Calculated properties

Within PET-MAD-S 1.6+D3(BJ) (machine-learned potential), Sc4GaN5 in I4/mmm is found to have a Voigt–Reuss–Hill shear modulus of 162.2 GPa, a Young's modulus (Voigt–Reuss–Hill average) of 386.7 GPa, a c11 of 431.2 GPa, a c12 of 69.64 GPa, a c13 of 118.3 GPa and a c33 of 406.5 GPa.
In experiments on unstrained CdS (P63mc), the Young's modulus is 45 GPa. In experiments on unstrained CdS (hexagonal, P63mc), the shear modulus is 15 GPa (293 K, polycrystal average from single-crystal data). cadmium(II) sulfide in F-43m, #216 (keeping the CdSe lattice) was studied in PBE+D3(BJ), where its Voigt–Reuss–Hill shear modulus equals 18.11 GPa, its Young's modulus (Voigt–Reuss–Hill average) equals 45.36 GPa, its c11 equals 45.58 GPa, its c12 equals 23.02 GPa and its c44 equals 24.87 GPa.
Within SevenNet-0 (machine-learned potential), Ru3Co6Ag5 in P3m1, #156 is found to have a Voigt–Reuss–Hill shear modulus of 38.41 GPa, a Young's modulus (Voigt–Reuss–Hill average) of 105.8 GPa, a c11 of 241.6 GPa, a c12 of 147.2 GPa, a c13 of 77.32 GPa and a c33 of 226.0 GPa.
MnFeNi6 in P4/mmm was studied in MEAM (force field), where its Voigt–Reuss–Hill shear modulus equals 82.13 GPa, its Young's modulus (Voigt–Reuss–Hill average) equals 213.9 GPa, its c11 equals 259.6 GPa, its c12 equals 140.5 GPa, its c13 equals 140.6 GPa and its c33 equals 261.2 GPa.
Within MACE-MPA-0 (machine-learned potential), NbAlB4 in Pmmm, #47 is found to have a Voigt–Reuss–Hill shear modulus of 136.6 GPa and a Young's modulus (Voigt–Reuss–Hill average) of 352.8 GPa.
Within MACE-MPA-0 (machine-learned potential), Zr3GeO8 in Cmmm, #65 (keeping the Sn3GeO8 lattice) is found to have a Voigt–Reuss–Hill shear modulus of 84.25 GPa, a Young's modulus (Voigt–Reuss–Hill average) of 225.2 GPa, a Poisson's ratio (Hill) of 0.337, a longitudinal acoustic velocity (polycrystalline average) of 7.850 km s⁻¹, a transverse wave speed cT in a polycrystalline solid of 3.894 km s⁻¹ and an elastic Debye temperature θD of 571.3 K.
ordered Sn0.2Si0.8C in I-4m2, #119 was studied in PET-MAD-S 1.6 (machine-learned potential), where its Voigt–Reuss–Hill shear modulus equals 151.7 GPa, its Young's modulus (Voigt–Reuss–Hill average) equals 361.1 GPa, its c11 equals 440.7 GPa, its c12 equals 22.39 GPa, its c13 equals 122.4 GPa and its c33 equals 332.7 GPa.
Within MACE-MPA-0+D3(BJ) (machine-learned potential), ordered Mg0.5Zn0.5O in R-3m, #166 is found to have a Voigt–Reuss–Hill shear modulus of 84.61 GPa, a Young's modulus (Voigt–Reuss–Hill average) of 217.6 GPa and an energy per atom referenced to the Pmn21 structure of -15.33 meV per atom.
Experimentally, SnTe (Fm-3m) has a shear modulus of 19.7 GPa (ultrasonic pulse echo), a Young's modulus of 51.2 GPa (ultrasonic pulse echo), a C11 of 109.3 GPa (cubic, 293 K), a C12 of 2.1 GPa (298 K), a C44 of 11.72 GPa (298 K) and a Poisson's ratio of 0.3 (ultrasonic pulse echo). cubic tin monotelluride was studied in r2SCAN, where its Voigt–Reuss–Hill shear modulus equals 30.26 GPa, its Young's modulus (Voigt–Reuss–Hill average) equals 73.79 GPa, its c11 equals 126.0 GPa, its c12 equals 2.67 GPa, its c44 equals 17.97 GPa and its Poisson's ratio (Hill) equals 0.219.
In the lab, HgSe (F-43m) shows a shear modulus of 14.8 GPa (isotropic average of measured elastic constants) and a C44 of 22.01 GPa (300 K, 10 MHz ultrasonic pulse-echo). Within vdW-DF-cx, tiemannite (mercuric selenide) is found to have a Voigt–Reuss–Hill shear modulus of 6.50 GPa, a Young's modulus (Voigt–Reuss–Hill average) of 18.84 GPa and a c44 of 12.96 GPa.
B1 indium(III) nitride (keeping the ZrN lattice) was studied in PBEsol, where its Voigt–Reuss–Hill shear modulus equals 125.6 GPa, its Young's modulus (Voigt–Reuss–Hill average) equals 320.3 GPa, its c11 equals 394.0 GPa, its c12 equals 159.5 GPa and its c44 equals 131.4 GPa.
ordered AlAs0.6Sb0.4 in R3m, #160 was studied in MACE-MPA-0+D3(BJ) (machine-learned potential), where its Voigt–Reuss–Hill shear modulus equals 29.42 GPa, its Young's modulus (Voigt–Reuss–Hill average) equals 77.92 GPa, its c11 equals 118.0 GPa, its c12 equals 51.38 GPa, its c13 equals 48.38 GPa and its c33 equals 132.6 GPa.
Li2FeTe2 in P-4m2, #115 was studied in PET-OMat-S (machine-learned potential) (remark: not the ground state), where its Voigt–Reuss–Hill shear modulus equals 11.60 GPa, its Young's modulus (Voigt–Reuss–Hill average) equals 30.08 GPa, its c11 equals 51.45 GPa, its c12 equals 10.45 GPa, its c13 equals 15.98 GPa and its c33 equals 35.55 GPa.
MnFe2Co2Ni7 in Amm2 was studied in SevenNet-0 (machine-learned potential), where its Voigt–Reuss–Hill shear modulus equals 57.53 GPa and its Young's modulus (Voigt–Reuss–Hill average) equals 153.0 GPa.
ordered Cd0.5Zn0.5Te in P3m1, #156 was studied in PBE, where its Voigt–Reuss–Hill shear modulus equals 16.22 GPa, its Young's modulus (Voigt–Reuss–Hill average) equals 42.61 GPa, its c11 equals 59.21 GPa, its c12 equals 28.53 GPa and its c13 equals 22.94 GPa.
In the lab, GaN (P63mc) shows a shear modulus of 118 GPa and a Young's modulus of 323 GPa (single crystal, 298 K). Within PBE, rock-salt gallium(III) nitride in Fm-3m, #225 is found to have a Voigt–Reuss–Hill shear modulus of 139.4 GPa, a Young's modulus (Voigt–Reuss–Hill average) of 341.7 GPa, a c11 of 313.2 GPa, a c12 of 155.1 GPa and a c44 of 203.7 GPa.
Within PET-OMat-S (machine-learned potential), ordered AuIn1.5Al0.5 in Cmmm, #65 is found to have a Voigt–Reuss–Hill shear modulus of 19.16 GPa, a Young's modulus (Voigt–Reuss–Hill average) of 52.43 GPa, a Poisson's ratio (Hill) of 0.368, a longitudinal acoustic velocity (polycrystalline average) of 3.161 km s⁻¹, a transverse wave speed cT in a polycrystalline solid of 1.444 km s⁻¹ and an elastic Debye temperature θD of 170.3 K.
Pb5STe4 in I4/mmm was studied in GFN1-xTB (tight binding), where its Voigt–Reuss–Hill shear modulus equals 43.01 GPa, its Young's modulus (Voigt–Reuss–Hill average) equals 111.8 GPa, its c11 equals 139.3 GPa, its c12 equals 118.3 GPa, its c13 equals 4.40 GPa and its c33 equals 306.6 GPa.
AuCu5Sn6 in P-3m1, #164 was studied in SevenNet-l3i5 (machine-learned potential), where its Voigt–Reuss–Hill shear modulus equals 18.44 GPa, its Young's modulus (Voigt–Reuss–Hill average) equals 51.08 GPa, its c11 equals 91.14 GPa, its c12 equals 70.47 GPa, its c13 equals 58.03 GPa and its c33 equals 111.2 GPa.
Within PBE, Pb2GeSe3 in P-3m1, #164 is found to have a Voigt–Reuss–Hill shear modulus of 32.31 GPa, a Young's modulus (Voigt–Reuss–Hill average) of 79.79 GPa, a c11 of 89.47 GPa, a c12 of 22.49 GPa, a c13 of 36.59 GPa and a c33 of 80.71 GPa.
In2GeSiO7 in Cm, #8 was studied in MACE-MPA-0 (machine-learned potential), where its Voigt–Reuss–Hill shear modulus equals 51.87 GPa, its Young's modulus (Voigt–Reuss–Hill average) equals 137.3 GPa, its Poisson's ratio (Hill) equals 0.323, its longitudinal acoustic velocity (polycrystalline average) equals 6.202 km s⁻¹, its transverse wave speed cT in a polycrystalline solid equals 3.172 km s⁻¹ and its elastic Debye temperature θD equals 450.5 K.
Ta2W3VC6 in Cm, #8 was studied in PET-OMat-S (machine-learned potential), where its Voigt–Reuss–Hill shear modulus equals 195.4 GPa, its Young's modulus (Voigt–Reuss–Hill average) equals 489.4 GPa, its Poisson's ratio (Hill) equals 0.252, its longitudinal acoustic velocity (polycrystalline average) equals 6.620 km s⁻¹, its transverse wave speed cT in a polycrystalline solid equals 3.812 km s⁻¹ and its elastic Debye temperature θD equals 572.5 K.
Cu2ScGaO4 in P-3m1, #164 was studied in LDA, where its Voigt–Reuss–Hill shear modulus equals 53.78 GPa, its Young's modulus (Voigt–Reuss–Hill average) equals 145.7 GPa, its c11 equals 233.2 GPa, its c12 equals 86.73 GPa and its c13 equals 120.7 GPa.
B4PN3 in P-43m, #215 was studied in GFN1-xTB (tight binding), where its Voigt–Reuss–Hill shear modulus equals 240.7 GPa, its Young's modulus (Voigt–Reuss–Hill average) equals 566.7 GPa, its c11 equals 538.3 GPa, its c12 equals 169.9 GPa, its c44 equals 287.8 GPa and its Poisson's ratio (Hill) equals 0.177.